[PBEsol] barium aluminum niobate (Ba2AlNbO6) [Fm-3m, cubic]: hole mass (harmonic mean over directions) = 1.172 m_e, shear modulus (Hill average) = 103.4 GPa, Young's modulus (Hill average) = 258.9 GPa, Poisson's ratio (Hill average) = 0.252, longitudinal speed of sound in a polycrystal = 6.935 km/s
[r2SCAN] SnSi5Ge6 [C2]: volume = 22.4 Å³/atom
[PBEsol] NbLiSO [Imm2, orthorhombic] (remark: doubtful: it includes the strain energy of another functional's geometry): energy relative to the Pmm2 order = -90.12 meV/atom
[PBE] zinc germanium nitride (ZnGeN2) [Pna21, orthorhombic], at the lattice parameters of ZnSiN2: theoretical band gap = 2.23 eV [measured: unstrained ZnGeN2 (Pna21): band gap 3.2 eV (powder, diffuse reflectance at room temperature)]